Benchmark for BiPdSe (P213)

Band gap: calculated: DFT-PBE 0.00 eV; r²SCAN+SOC 0.00 eV; DFT (LDA) 0.00 eV; DFT-HSE06 0.00 eV; SCAN 0.00 eV; optB88-vdW 0.00 eV; DFT-PBEsol 0.00 eV; r²SCAN+rVV10 0.00 eV; rSCAN 0.00 eV; N12-SX 0.00 eV; MGGAC 0.00 eV; AM05 0.00 eV; DFT-r2SCAN 0.00 eV | measured: 0 eV (a metal, no gap)
Lattice constant a: calculated: DFT-r2SCAN 6.498 Å; DFT-PBEsol 6.425 Å | measured: 6.432 Å; 6.448 Å (padmaite)
Debye temperature: calculated: DFT-PBEsol 211.5 K; DFT-r2SCAN 211 K; PET-OMAD-S (machine-learned potential) 209 K | measured: 186 K (calorimetric, low-temperature heat capacity)